First-principles data

SrCl2 [Pnnm] by PBEsol (remark: doubtful) -> lattice constant b 6.647 Å
Ga (gallium) [#64], at 5 GPa by PBEsol (remark: doubtful) -> lattice constant b 7.443 Å [experiment: Ga (Cmce): a = 4.523, b = 7.661, c = 4.524 Å (diffraction, on the paper's own axes)]